Simulation summary

tetragonal SrPdAl3 (I4mm) | r²SCAN | lattice constant a: 4.354 Å | lattice constant c: 11.02 Å | density: 4.371 g/cm³ | mean distance to the nearest neighbour: 2.691 Å
tetragonal CoNiHg2 (P4/mmm) | r²SCAN | lattice constant a: 4.378 Å | lattice constant c: 3.274 Å | density: 13.73 g/cm³ | mean distance to the nearest neighbour: 2.734 Å | mean distance from Hg to its 8 nearest neighbours: 2.734 Å
monoclinic ordered Hf0.5Zr0.5SeTe (C2/m), biaxial ε∥ = -1.6%, (100) plane | r²SCAN+D3(BJ) | lattice constant a: 14.67 Å | lattice constant b: 3.810 Å | lattice constant c: 6.588 Å | density: 6.782 g/cm³ | mean distance to the nearest neighbour: 2.730 Å | shortest distance from Hf to its first shell of neighbours: 2.657 Å
Mg2SeTe (I-42d) | r²SCAN | lattice constant a: 6.210 Å | lattice constant c: 12.37 Å | density: 3.554 g/cm³ | mean distance to the nearest neighbour: 2.640 Å | shortest distance from Se to its first shell of neighbours: 2.592 Å | longest distance from Se to its first shell of neighbours: 2.592 Å
monoclinic Cs4AuCuAs2 (C2/m), P = 6 GPa | r²SCAN | lattice constant a: 7.492 Å | lattice constant b: 10.52 Å | lattice constant c: 5.947 Å | density: 6.675 g/cm³ | mean distance to the nearest neighbour: 2.922 Å | shortest distance from Cs to its first shell of neighbours: 3.506 Å
RbCN (Pmmn) | HSE06 | lattice constant a: 4.503 Å | lattice constant b: 6.507 Å | lattice constant c: 5.500 Å | density: 2.298 g/cm³ | mean distance to the nearest neighbour: 1.787 Å | mean distance from Rb to its 8 nearest neighbours: 3.216 Å [observed: RbCN (cubic, Fm-3m): density = 2.32 g/cm³]
LaBrI2 (Cmcm), +3% biaxial strain in the (010) plane | HSE06+D3 | lattice constant a: 4.475 Å | lattice constant b: 13.91 Å | lattice constant c: 10.24 Å | density: 4.927 g/cm³ | mean distance to the nearest neighbour: 3.148 Å | shortest distance from I to its first shell of neighbours: 3.331 Å
monoclinic VMo2 (C2/m) | r²SCAN | lattice constant a: 9.279 Å | lattice constant b: 4.363 Å | lattice constant c: 5.347 Å | density: 9.091 g/cm³ | mean distance to the nearest neighbour: 2.651 Å | β of the conventional cell: 125.0 °
hexagonal CaPdO3 (P6322) | r²SCAN | lattice constant a: 5.423 Å | lattice constant c: 5.312 Å | density: 4.774 g/cm³ | mean distance to the nearest neighbour: 2.085 Å
TiMoS3Se (P3m1), +1.5% uniaxial strain along [11-20] | r²SCAN+D3(BJ) | lattice constant a: 3.281 Å | lattice constant c: 12.26 Å | density: 4.589 g/cm³ | mean distance to the nearest neighbour: 2.432 Å | shortest distance from Ti to its first shell of neighbours: 2.415 Å | longest distance from Ti to its first shell of neighbours: 2.431 Å
rhombohedral Cu2SnCl6 (R3), biaxial ε∥ = -1.5%, (0001) plane | r²SCAN+D3(BJ) | lattice constant a: 6.259 Å | lattice constant c: 17.79 Å | density: 3.785 g/cm³ | mean distance to the nearest neighbour: 2.239 Å | shortest distance from Cl to its first shell of neighbours: 2.207 Å | longest distance from Cl to its first shell of neighbours: 2.212 Å
orthorhombic Pt3Pd3Ge2Si (Amm2) | r²SCAN | lattice constant a: 3.566 Å | lattice constant b: 11.44 Å | lattice constant c: 6.564 Å | density: 13.37 g/cm³ | mean distance to the nearest neighbour: 2.490 Å
tetragonal ordered CsNa0.5Li0.5Te (P-4m2) | r²SCAN | lattice constant a: 5.222 Å | lattice constant c: 8.440 Å | density: 3.974 g/cm³ | mean distance to the nearest neighbour: 3.332 Å | mean distance from Te to its 4 nearest neighbours: 3.056 Å
rhombohedral cesium iodate (R3m) | r²SCAN | lattice constant a: 6.633 Å | lattice constant c: 8.116 Å | density: 4.960 g/cm³ | mean distance to the nearest neighbour: 2.096 Å | mean distance from O to its nearest neighbour: 1.814 Å [observed: a = 6.605 Å; CsIO3 (monoclinic): density = 4.85 g/cm³]
rhombohedral ordered In0.4Al0.6N (R3m), P = 20 GPa | r²SCAN | lattice constant a: 3.146 Å | lattice constant c: 39.47 Å | density: 5.605 g/cm³ | mean distance to the nearest neighbour: 1.874 Å | shortest distance from Al to its first shell of neighbours: 1.801 Å | longest distance from Al to its first shell of neighbours: 1.905 Å
tetragonal Sc4Ru3In (P4/mmm) | r²SCAN | lattice constant a: 4.583 Å | lattice constant c: 6.720 Å | density: 7.032 g/cm³ | mean distance to the nearest neighbour: 2.803 Å